formula & space group & method & remark & calculated band gap [eV] & measured \\
\hline
hexagonal FeV3O9 & P6_3/m, hexagonal & r2SCAN+U & - & 2.6 & - \\
cubic Sr2ScAsO6 & Fm-3m, cubic & HSE06 hybrid DFT & - & 5.3 & - \\
orthorhombic KTeO3 & Ima2, orthorhombic & HSE06 hybrid DFT & - & 2.7 & - \\
monoclinic LiBi2AuSe4 & C2/c, monoclinic & r2SCAN meta-GGA & - & 1.4 & - \\
monoclinic WO3 & P2_1/m, monoclinic & HSE06 hybrid DFT & - & 2.6 & WO3 (P21/c): band gap = 2.62 eV \\
trigonal Mn2Br3Cl & P-3m1, trigonal & DFT (PBE) & - & 1.6 & - \\
hexagonal CsK2Bi & P6_3mc, hexagonal & HSE06 hybrid DFT & - & 0.5 & - \\
orthorhombic SrSc2O4 & Cmcm, orthorhombic & HSE06 hybrid DFT & - & 4.5 & - \\
rhombohedral KPd2O3 & R-3m, rhombohedral & HSE06+D3 & - & 2.0 & - \\
monoclinic Li2Si2Se5 & P2_1, monoclinic & HSE06 hybrid DFT & - & 3.2 & - \\
tetragonal AgBiOS & P4/nmm, tetragonal & HSE06 hybrid DFT & - & 1.4 & band gap = 1.5 eV (tetragonal ZrSiCuAs type, powder, diffuse reflectance UV-Vis) \\
orthorhombic RbCuSc2Te4 & Cmcm, orthorhombic & DFT (PBE) & - & 0.4 & - \\
orthorhombic BF3 & Cmcm, orthorhombic & HSE06 hybrid DFT & - & 10.4 & - \\
valentinite (Sb2O3) & - & r2SCAN meta-GGA & - & 2.7 & band gap = 3.32 eV (powder, UV-Vis diffuse reflectance) \\
tetragonal TmOI & P4/nmm, tetragonal & vdW-DF-cx & 4f levels left out & 3.3 & - \\
triclinic C2I5Cl9 & P1, triclinic & HSE06 hybrid DFT & - & 2.4 & - \\
TlBe2F5 & P4132 & r2SCAN meta-GGA & - & 6.5 & - \\
CH3PBr2 & Cm & HSE06 hybrid DFT & - & 3.7 & - \\
orthorhombic LiAlTiO4 & Imma, orthorhombic & GW (G0W0@r2SCAN) & - & 5.2 & - \\
cubic AgSbF6 & Fm-3m, cubic & DFT (PBE) & - & 1.6 & - \\
Li2TiGeO5 & Aem2 & r2SCAN meta-GGA & - & 4.1 & - \\
YSnF7 & P21/m & DFT (PBE) & - & 4.8 & - \\
orthorhombic BaFe2Se3 & Amm2, orthorhombic & r2SCAN+rVV10 & - & 0.8 & BaFe2Se3 (Pnma): band gap = 0.25 eV (single crystal, 300 K, optical conductivity onset from reflectivity) \\
monoclinic CsInBiSb & C2/m, monoclinic & HSE06 hybrid DFT & - & 0.3 & - \\
PaO2Cl & Cmcm & HSE06 hybrid DFT & - & 4.4 & - \\
rhombohedral Ba3Se2Cl2 & R-3m, rhombohedral & r2SCAN meta-GGA & - & 3.1 & - \\
BaPb2WO6 & R-3 & HSEsol & - & 3.3 & - \\
tetragonal Tl3Cr4F13 & I4/mmm, tetragonal & r2SCAN meta-GGA & - & 1.5 & - \\
NaLiBa2F6 & P21/c & HSE06 hybrid DFT & - & 9.0 & - \\
tetragonal BaF2 & P4/nmm, tetragonal & PBE0 & - & 9.2 & BaF2 (cubic fluorite, Fm-3m): band gap = 11.0 eV \\
rhombohedral BiBO3 & R3, rhombohedral & r2SCAN+rVV10 & - & 3.0 & - \\
BaSr2Hf2O7 & I4/mmm & DFT (PBE) & - & 3.6 & - \\